- cubic In5Se8 (No. 216): r2SCAN meta-GGA volume 27.2 Å³/atom
- Zn3BeS4 (I-42m): r2SCAN meta-GGA volume 18.1 Å³/atom
- monoclinic As3Cd2PSn2 (No. 5): r²SCAN+rVV10 volume 27.2 Å³/atom
- monoclinic O4PbZr (No. 13): PBE0 volume 13.0 Å³/atom
- Li2Ti4O9 (P-3c1): r2SCAN meta-GGA volume 10.1 Å³/atom
- monoclinic CaFeLaO6Sb (No. 4): r²SCAN+U volume 12.7 Å³/atom
- orthorhombic GeLi2Te4Tl2 (No. 72): r²SCAN+rVV10 volume 30.7 Å³/atom
- hexagonal Hf3InN2 (No. 194): r2SCAN meta-GGA volume 14.9 Å³/atom
- rhombohedral CaCd2O4Sr (No. 166): r2SCAN meta-GGA volume 14.1 Å³/atom
- tetragonal AlCuOTe (No. 129): r2SCAN meta-GGA volume 15.8 Å³/atom
- calcite-type aluminium orthoborate (No. 167): r²SCAN0 volume 7.8 Å³/atom [observed: volume = 7.91 Å³/atom (diffraction)]
- SrTeO3 (P21/c): r2SCAN meta-GGA volume 17.2 Å³/atom [observed: SrTeO3 (C2): volume = 17.89 Å³/atom (295 K, diffraction)]
- trigonal CaMg2Sb2 (No. 164): r2SCAN meta-GGA volume 28.5 Å³/atom [observed: volume = 28.51 Å³/atom (diffraction)]
- LiHgI3 (Cmc21): r²SCAN+rVV10 volume 34.7 Å³/atom
- monoclinic C3Gd2Mn2 (No. 12): r2SCAN meta-GGA volume 13.6 Å³/atom
- monoclinic CdCu2S3SeSn (No. 8): r2SCAN meta-GGA volume 22.0 Å³/atom
- LiCuIn2Se4 (I-4): r2SCAN meta-GGA volume 25.3 Å³/atom
- orthorhombic AsCu3Se4 (No. 31): r²SCAN+rVV10 volume 21.1 Å³/atom
- trigonal Fe2Ni9Sb (No. 164): r2SCAN meta-GGA volume 11.5 Å³/atom
- tetragonal AgTe2Y (No. 113): r2SCAN meta-GGA volume 29.9 Å³/atom
- tetragonal PtTi2 (No. 139): r2SCAN meta-GGA volume 15.9 Å³/atom
- trigonal GST225: r²SCAN+rVV10 volume 30.2 Å³/atom
- tetragonal AgMgNb (No. 129): r2SCAN meta-GGA volume 19.0 Å³/atom
- hexagonal Ga3Y (No. 194): r2SCAN meta-GGA volume 19.2 Å³/atom